First-principles data

Formula & Space group & Case & Method & Remark & Result & measured \\
\hline
4H-lead diiodide & - & freestanding sheet, 1-layer-thick film & PBEsol+D3(BJ) & - & calculated E$_{g}$^dir 2.849 eV & PbI2 (P63mc): optical gap = 2.58 eV (nanostructure, 3 layers, 3 nm, 4 K, exciton photoluminescence peak wavelength) \\
Cd2 O6 Sn1 Ti1 & R3, No. 146 & - & SevenNet-l3i5 (machine-learned potential) & - & average volume per atom 13.0 Å3/atom & - \\
In2PSb & P3m1 & - & PET-MAD-S 1.6 (machine-learned potential) & - & lowest Γ-point phonon frequency excluding acoustic modes (imaginary reported as negative) 41.35 cm^-1 & - \\
ordered Sc$_{0.5}$In$_{0.5}$N & Pmn2$_{1}$, No. 31 & neutral scandium vacancy, cell size N$_{atoms}$ = 32 & PBEsol & - & net spin magnetic moment per cell 3 μ_B; max. atomic spin moment m$_{s}$ 0.604 μ_B & - \\
CoNiSi2 & P21 & (001) surface, 13.3 Å film & PBEsol & - & N(E) within ~0.2 eV of E$_{F}$ 0.480 states/eV per atom & - \\
Al1 B1 N2 & Cm, No. 8 & - & PET-MAD-S 1.6 (machine-learned potential) & - & average volume per atom 8.7 Å3/atom & - \\
cubic strontium fluoride & - & - & PBE & - & lattice parameter a 5.863 Å; mass density 4.141 g/cm^3; average nearest-neighbor distance 2.539 Å; smallest interatomic separation 2.539 Å & a = 5.794 Å (fluorite type (C1)), density = 4.24 g/cm³ (293 K) \\
ordered Sn$_{0.5}$Si$_{0.5}$O$_{2}$ & I4$_{1}$/amd, No. 141 & neutral silicon vacancy, cell size N$_{atoms}$ = 36 & r2SCAN & - & net spin magnetic moment per cell 4 μ_B; max. atomic spin moment m$_{s}$ 0.754 μ_B & - \\
ordered Cd$_{0.2}$Zn$_{0.8}$S & R3m, No. 160 & - & LDA & doubtful: it includes the strain energy of another functional's geometry & heat of formation -0.78 eV/atom & - \\
W2S3Se & Pmc21 & sheet, 1 layer & HSEsol & - & calculated E$_{g}$^dir 2.378 eV & - \\
Pt1 Si2 Ti1 & Pmn2$_{1}$, No. 31 & - & PBEsol & - & lattice parameter a 4.022 Å; b-axis length 5.559 Å; length of lattice vector c 5.069 Å; mass density 8.766 g/cm^3; average nearest-neighbor distance 2.542 Å; smallest interatomic separation 2.522 Å & - \\
Hf1 S1 Se3 Sn1 & P3m1, No. 156 & arsenic at the selenium position (site 1 of 3), 1 out of 12 & PBE+D3(BJ) & - & lattice parameter a 3.735 Å; length of lattice vector c 11.78 Å; ⟨d$_{NN}$⟩ (dopant site, 3-fold coordination) 2.663 Å; atomic volume change ΔΩ/Ω$_{0}$ -1.765 % & - \\